DFT results

trigonal SrZrTeO<sub>6</sub> [P312], pressure: 3 GPa; TPSS; electron band mass 0.58 mₑ
orthorhombic WAu<sub>5</sub> [Cmmm]; EAM (force field) (remark: doubtful: it relaxed to a cell whose proportions differ from the given one's by over 8%); cell volume per atom 17.3 A^3/atom
monoclinic ordered HgTe<sub>0.5</sub>S<sub>0.25</sub>Se<sub>0.25</sub> [Cm]; DFT (r2SCAN); heat of formation -0.18 eV/atom
orthorhombic Rb<sub>2</sub>PbSb<sub>2</sub> [Ibam]; SevenNet-0+D3(BJ) (machine-learned potential); cell volume per atom 43.4 A^3/atom
wurtzstannite copper zinc silicon selenide, +2% (010) biaxial strain, out-of-plane dimension fixed; hybrid DFT (HSE06); calculated bandgap energy 1.55 eV; vs experimental value: Cu2ZnSiSe4 (Pmn21): band gap = 2.35 eV (roughly, a direct gap, at room temperature, by electrolyte electroreflectance, on a single crystal)
tetragonal Rb<sub>2</sub>CaSnTe<sub>4</sub> [I-42m]; DFT (PBEsol) (remark: without LO-TO splitting); highest-frequency Γ mode without LO–TO splitting 195 cm-1
CaZn2O3 [Immm], at 15 GPa; optB88-vdW; calculated bandgap energy 1.63 eV
ScBi3Sb2S9 [P3m1]; vdW-DF2; calculated E<sub>g</sub>^dir 0.619 eV
L10 TiIr; DFT (r2SCAN); cell volume per atom 14.9 A^3/atom; vs experimental value: volume = 15.21 Å³/atom (diffraction)
tetragonal AgPd<sub>5</sub>Cd<sub>2</sub> [I4/mmm]; DFT (r2SCAN); heat of formation -0.27 eV/atom
tetragonal Ba<sub>2</sub>YFe<sub>3</sub>O<sub>8</sub> [P4/mmm], (100) in-plane biaxial strain of -0.75%; DFT (r2SCAN); lattice parameter c 11.83 Å; volumetric mass density 6.047 g cm⁻³; avg. NN distance r<sub>NN</sub> 2.087 Å; shortest O–neighbor distance in the first coordination shell 1.841 Å; maximum distance from O to its first-shell neighbors 2.187 Å; out-of-plane strain ε<sub>⊥</sub> for the (100) orientation 0.742 %; vs experimental value: unstrained Ba2YFe3O8 (P4/mmm): a = 3.917, c = 11.825 Å (295 K, neutron powder diffraction)
orthorhombic Sc<sub>2</sub>Fe<sub>2</sub>Al [Immm]; PET-OMat-S (machine-learned potential); bulk modulus B<sub>0</sub> 104 GPa